Computed values

- Sr2Ni7 (space group #166): r²SCAN volume 15.0 Å³/atom
- TlSrInCl6 (space group P-31c): r2SCAN+rVV10 volume 31.3 Å³/atom
- Ti2Nb2Ni2C (space group I-4m2): r²SCAN volume 13.6 Å³/atom
- NaHI2 (space group #62): r2SCAN+rVV10 volume 30.8 Å³/atom
- Ag3Cu2Se4 (space group P-1): r²SCAN volume 21.9 Å³/atom
- UOCl (space group #166): r2SCAN+rVV10 volume 20.9 Å³/atom
- Mg17GaAl11 (space group #8): r²SCAN volume 19.7 Å³/atom
- BaMg3Rh2 (space group #191): r²SCAN volume 22.1 Å³/atom
- C15H19IN2O4S2 (space group #1): r2SCAN+rVV10 volume 10.3 Å³/atom [experiment: volume 10.76 Å³/atom (193 K, diffraction)]
- HgVSbI6 (space group #149): r2SCAN+U+rVV10 volume 37.7 Å³/atom
- PrDyS3 (space group #62): r²SCAN volume 23.0 Å³/atom
- BaNiH6 (space group #166): r²SCAN volume 10.9 Å³/atom
- La3NiGa (space group #12): r²SCAN volume 26.2 Å³/atom
- TiPd8In2 (space group C2/m): r²SCAN volume 15.8 Å³/atom
- Mn3Ir (space group #11): r²SCAN volume 14.0 Å³/atom
- Na5SnAs3 (space group #14): r²SCAN volume 24.5 Å³/atom [experiment: volume 24.83 Å³/atom (diffraction)]